DFT results

r2SCAN meta-GGA predicts that tetragonal BiAsO₄ [I4₁/amd] has a self-trapping energy EST of a hole of 0.15 eV and a separation between the STH level and the top of the valence band of 1.06 eV.

DFT (PBEsol) predicts that monoclinic CaHPO₄ [C2] has a V/N of 10.8 Å^3/atom. Measurements on CaHPO4 (P1) find a volume of 11.05 Å³/atom (diffraction).

PBE gives the Rh₃Au overlayer on Ru(0001) (+1.5% strain, 120 °C) a d-band center relative to the Fermi level of -1.88 eV, a minimum exchange energy with the second layer of 0.57 eV, an E_ads(CO) of -1.69 eV, a C-O stretch freq. (CO, top site) of 2024 cm-1 and a θ_CO of 0.50 ML.

r2SCAN+rVV10 gives orthorhombic SrThPt₂ [Pmmn] a V/N of 25.2 Å^3/atom.